Y3Zn2Ga (P-3m1) / DFT-r2SCAN / ΔHf -0.51 eV/atom
Au2PdSn (R3m) / DFT-r2SCAN / volume per atom 20.1 A^3/atom
Ca4Zr3PbO12 (Im-3m) / DFT-PBEsol (remark: doubtful) / direction-averaged hole mass mh (harmonic mean) 1.266 m₀
silicon diselenide (SiSe2) (P6322) / rev-vdW-DF2 (remark: without LO-TO splitting) / highest-frequency Γ mode without LO–TO splitting 401 cm-1 [experimental value: SiSe2 (bulk chain structure of edge-sharing tetrahedra, Ibam): highest zone-centre phonon = 515 cm⁻¹ (Raman)]
TiAlC2 (P4/mmm), lattice fixed to that of HfAlC2 / DFT-PBEsol / density of states N(E) averaged over approximately EF ± 0.2 eV 0.558 states/eV per atom / average band velocity magnitude at EF 4.181 10⁵ m/s / direction-averaged ωp 5.138 eV / basal-plane Drude plasma energy ħω_p 4.935 eV / intraband plasma frequency ωp (E ∥ c) 5.522 eV / ρ × λ (directional average) 8.717 10⁻¹⁶ Ω m²
Si3Se4 (Pbam) / DFT (LDA) (remark: doubtful: it relaxed to a cell whose proportions differ from the given one's by over 8%) / lowest zone-center optical phonon frequency (negative if imaginary) 47.07 cm-1
alpha-Bi2SeO5 / HSE06+D3(BJ) / theoretical bandgap energy 4.13 eV
Sc2TiGa (P4/mmm) / DFT-r2SCAN / basal-plane ρλ 9.558 10⁻¹⁶ Ω m² / out-of-plane (c-axis) ρλ product 24.59 10⁻¹⁶ Ω m²
BaPt3Ge2 (P6/mmm) / LAK / theoretical bandgap energy 0.00 eV
K2Ba2BiSb (P-4m2) / DFT-PBEsol (remark: doubtful) / static dielectric constant ε0 10.0
TaRh2Cu (Pmmm) / SCAN / theoretical bandgap energy 0.00 eV
K2SnWO6 (Fm-3m) / DFT-r2SCAN / ΔHf -2.19 eV/atom
Hf2N2Te (Immm) / DFT-PBEsol (remark: doubtful) / effective mass of electrons 0.32 m₀
Zr4RhCu (Cmmm) / r²SCAN+SOC / ΔHf -0.37 eV/atom
yttrium indium oxide (YInO3) (Pnma), pressure: 4.5 GPa / DFT-PBEsol / lowest zone-center optical phonon frequency (negative if imaginary) -30.12 cm-1 / relative permittivity εr (electronic contribution, averaged over directions) 4.631 / static refractive index n(0) averaged over directions 2.152
In3P2As (Pmn21) / PET-OMAD-S (machine-learned potential) / volume per atom 26.3 A^3/atom